First-principles data

When tetragonal germania is calculated with r2SCAN with independent particles and HSE06's gap, the Abbe value is 51.3, the polarization-dependent absorption edge shift is 0.92 eV, the high-frequency dielectric constant ε∞ in the independent-particle approximation is 3.66, the maximum theoretical power conversion efficiency (PCE) of a solar absorber layer 500 nm thick is 0.0 % and the α at λ = 589 nm is 0.00 per μm. Experiment gives GeO2 (P42/mnm) an electronic permittivity of 4.1 (in the basal plane).

When BaTiOF4 [Pbcm] is calculated with r2SCAN with independent particles and HSE06's gap, the Abbe value is 37.1, the polarization-dependent absorption edge shift is 0.65 eV, the high-frequency dielectric constant ε∞ in the independent-particle approximation is 2.99, the maximum theoretical power conversion efficiency (PCE) of a solar absorber layer 500 nm thick is 0.0 % and the α at λ = 589 nm is 0.00 per μm.

When Bi2(SO4)3 (bismuth(III) sulfate) [#148] is calculated with r2SCAN with independent particles and HSE06's gap, the Abbe value is 38.9, the polarization-dependent absorption edge shift is 0.00 eV, the high-frequency dielectric constant ε∞ in the independent-particle approximation is 2.77, the maximum theoretical power conversion efficiency (PCE) of a solar absorber layer 500 nm thick is 0.0 % and the α at λ = 589 nm is 0.00 per μm.

We ran r2SCAN with independent particles and HSE06's gap on wurtzite magnesium selenide [#186] and found that its Abbe value is 18.8, its polarization-dependent absorption edge shift is 0.07 eV, its high-frequency dielectric constant ε∞ in the independent-particle approximation is 4.34, its maximum theoretical power conversion efficiency (PCE) of a solar absorber layer 500 nm thick is 0.4 % and its α at λ = 589 nm is 0.00 per μm. Experimentally, MgSe (rock-salt, Fm-3m) has an electronic permittivity of 5.95.